Calculated properties

TaFeGe (space group Pnma) / r2SCAN meta-GGA / mass per unit volume: 11.79 g cm⁻³ / decomposition energy (negative if stable): -18 meV atom⁻¹ / cohesive energy E_c: 5.78 eV atom⁻¹ / DOS at the Fermi level: 0.44 per eV per atom
Sr2CrO3 (space group Immm, No. 71) / r2SCAN meta-GGA / atomic volume: 15 Å3/atom
La2SeS2 (space group Pnma, No. 62) / r2SCAN meta-GGA / atomic volume: 26 Å3/atom
MoCoPd6 (space group P6_3/mmc, No. 194) / r2SCAN meta-GGA / E_f: 0.0 eV atom⁻¹
CsRb2YF6 (space group P-31c) / r2SCAN meta-GGA / E_f: -3.5 eV atom⁻¹
La5HgN2 (space group Cmmm, No. 65) / r2SCAN meta-GGA / shear modulus: 32 GPa / Young's modulus of elasticity: 83 GPa
AgFeO(SO4) (space group C2/c) / r2SCAN meta-GGA / net spin moment: 0.0 Bohr magnetons per atom
MnBe4Al (space group F-43m, No. 216) / r2SCAN meta-GGA / mass per unit volume: 3.41 g cm⁻³ / decomposition energy (negative if stable): -46 meV atom⁻¹ / DOS at the Fermi level: 0.35 per eV per atom
Cs2LiAuCl6 (space group C2/m, No. 12) / DD-r2SCANH with spin-orbit coupling / calculated band gap: 3.0 eV
Ti2Fe4SnSb (space group R-3m, No. 166) / r2SCAN meta-GGA / mass per unit volume: 8.21 g cm⁻³ / decomposition energy (negative if stable): 97 meV atom⁻¹ / cohesive energy E_c: 4.37 eV atom⁻¹ / DOS at the Fermi level: 0.51 per eV per atom
PrAu5Zn (space group I-4m2, No. 119) / r2SCAN meta-GGA (remark: 4f moments left out) / net spin moment: 0.0 Bohr magnetons per atom
Li2FeAuAs2 (space group P-4m2, No. 115) / r2SCAN meta-GGA / atomic volume: 17 Å3/atom
Sr5CdPb3 (space group P6_3/mcm, No. 193) / r2SCAN meta-GGA / atomic volume: 36 Å3/atom
LaAsO3 (space group P2_1/m, No. 11) / diffusion Monte Carlo on cohesion (with LDA's fixed nodes) / DMC cohesive energy: 5.89 eV atom⁻¹
cuprite-type Ag2O / r2SCAN meta-GGA / E_f: -0.1 eV atom⁻¹; vs experiment: formation enthalpy = -30.6 kJ/mol, or -0.106 eV/atom (298 K)
Al(SO4)(OH) (space group C2/c, No. 15) / DFT (PBE) / E_f: -1.8 eV atom⁻¹
Zn2NBr (space group Ima2, No. 46) / HSE06 hybrid DFT / E_f: -0.4 eV atom⁻¹
K2NaCuF6 (space group Fm-3m) / r2SCAN meta-GGA / spin polarisation of the current along its most favourable direction: 0.0 % / maximum altermagnetic spin splitting: 0.00 eV / mean altermagnetic band splitting: 0.000 eV
K2AlF5 (space group P4/mmm, No. 123) / HSE06 hybrid DFT / atomic volume: 17 Å3/atom; vs experiment: volume = 16.45 Å³/atom (diffraction)
Tl2AgAsSe4 (space group I-42m, No. 121) / r2SCAN+rVV10 / mass per unit volume: 7.06 g cm⁻³ / decomposition energy (negative if stable): 17 meV atom⁻¹ / cohesive energy E_c: 2.97 eV atom⁻¹
Rb5LiO2S (space group P4/mmm, No. 123) / derived from G0W0 with the Bethe-Salpeter equation (from r2SCAN) / calculated optical bandgap mismatch relative to a target of 3.1 eV: 1.21 eV
LiVP2O7 (space group P21) / r2SCAN+U / shear modulus: 49 GPa / Young's modulus of elasticity: 119 GPa
NpF3 (space group P6_3/mmc, No. 194) / r2SCAN meta-GGA / atomic volume: 13 Å3/atom
PdTl (space group P6_3/mmc, No. 194) / r2SCAN meta-GGA / E_f: -0.2 eV atom⁻¹